First-principles data

* K6Co4O11 [C2/m]: HSE06 calculated least direct gap 3.02 eV, density 2.84 g/cm³
* orthorhombic cerium tantalate: PBE largest atomic moment 0.91 μB, magnetisation 0.14 T, size of the spin polarisation at Fermi level 95 %, lead of parallel spins over the best other order 1 meV per magnetic atom
* hexagonal GaTe [P63/mmc]: optB86b-vdW density 5.33 g/cm³; vs measured: GaTe (monoclinic, C2/m): density = 5.44 g/cm³
* Os$_2$OCl$_8$ [P-1]: r²SCAN+rVV10 density 4.46 g/cm³, cohesive energy 3.50 eV/atom
* Li2YbPb [Fm-3m]: r2SCAN shear modulus 26.5 GPa, Young's modulus 63 GPa
* RbGe$_3$As$_3$ [Cmc2$_1$]: HSE06 calculated least direct gap 1.58 eV
* ZnNa$_2$GeO$_4$ [Pc]: the RPA on the volume (on PBEsol's orbitals) volume by the RPA 13.32 Å³ per atom; vs measured: volume = 13.26 Å³/atom (diffraction)
* Ta$_2$NiS$_6$ [C2/m]: r2SCAN formation energy -0.97 eV per atom
* AlBe$_4$Cu [P6$_3$mc]: r2SCAN formation energy -0.09 eV per atom
* Co$_2$F$_7$ [Cm]: r²SCAN+U volume 14.3 Å³ per atom
* PtIrMn$_2$ [I4/mmm]: r2SCAN density 14.60 g/cm³, energy above competing phases 53 meV/atom, cohesive energy 5.38 eV/atom, states at Fermi level 0.89 per eV per atom
* Cs$_3$MnO$_5$Se [P-1]: r²SCAN+U volume 23.4 Å³ per atom